Calculated properties

ordered Hf0.25Zr0.5Ti0.25O2 (space group C222), +4.5% [010]/[100] shear strain / HSE06 hybrid DFT / computed smallest direct gap: 4.633 eV
CuFeSeTe (space group Pmm2), biaxially strained by +1.6% in the (001) plane / DFT-LDA / computed band gap: 0.00 eV
Sc2InN3 (space group C2/m), +3% [001]/[010] shear strain / DFT (PBEsol) / mean distance to the nearest neighbour: 2.228 Å / shortest distance from N to its first shell of neighbours: 2.193 Å / longest distance from N to its first shell of neighbours: 2.326 Å
Mn3Ni2O7 (space group Cmcm) / PBE+U / volume: 10.9 Å³ per atom
Mg2CuGeO4 (space group Cm), under uniaxial strain of +0.75% in the [001] direction / optB88-vdW / volume: 10.7 Å³ per atom
TiSTe, sheet, +3% uniaxial strain along a shortest lattice vector / r2SCAN meta-GGA / mean distance to the nearest neighbour: 2.528 Å / height between the outermost atoms: 3.028 Å / shortest distance from S to its first shell of neighbours: 2.398 Å / longest distance from S to its first shell of neighbours: 2.421 Å / transverse strain in the plane: -0.728 %
HfNbN2 (space group P-6m2) / rSCAN / volume: 11.0 Å³ per atom
PbHg2SSe2 (space group P-3m1) / PET-OMAD-S (machine-learned potential) / lowest optical phonon at the zone centre (negative if imaginary): -94.98 cm⁻¹
CaZn2As2 (space group P-3m1) / r²SCAN+D3(BJ) / formation energy: -0.81 eV per atom
InN, biaxially strained by -2.25% in the (0001) plane / GFN1-xTB (tight binding) / volume: 16.9 Å³ per atom; vs experiment: unstrained InN (P63mc): volume 15.39 Å³/atom (diffraction)
In7PAs6 (space group R3), -1.5% biaxial strain in the (11-20) plane / GFN1-xTB (tight binding) / volume: 27.5 Å³ per atom
Ga7P6As (space group R3m) / PET-MAD-S 1.6 (machine-learned potential) / formation energy: -0.51 eV per atom